Simulation summary

C18H14FNO2 (P-1)
functional: HSE06
computed band-gap energy: 3.55 eV

Cu2O3Si (Cmc2_1)
functional: r2SCAN
computed band-gap energy: 1.64 eV

potassium sodium silver antimonide KNaAgSb (P2_1/m)
functional: HSE06
computed band-gap energy: 1.37 eV

cesium strontium manganese chloride CsSrMnCl6 (C2)
functional: r2SCAN+U+rVV10
computed band-gap energy: 0.93 eV

strontium chromium ruthenium oxide Sr8Cr3RuO16 (I422)
functional: HSE06
computed band-gap energy: 1.86 eV

lithium lanthanum cadmium oxide LiLaCd2O4 (Cmcm)
functional: HSE06
computed band-gap energy: 3.08 eV

sodium iron tin sulfide Na2FeSnS4 (I-4)
functional: r2SCAN+rVV10
computed band-gap energy: 0.70 eV
experimental value: NaSn0.5Fe0.5S2 (alloy, trigonal, R-3m): band gap 1.5 eV (powder)

Zn3WN4 (Pmn21)
functional: HSE06
computed band-gap energy: 3.85 eV
experimental value: band gap 4.0 eV (powder, diffuse reflectance)

URuH6 (R-3m)
functional: HSE06
computed band-gap energy: 2.26 eV

CaFeHf2N4 (Cmcm)
functional: HSE06
computed band-gap energy: 0.00 eV

rubidium scandium protactinium telluride Rb3ScPa2Te6 (C2/m)
functional: r2SCAN+rVV10
computed band-gap energy: 0.00 eV

CrTi2Se6 (C2/m)
functional: HSE06
computed band-gap energy: 0.00 eV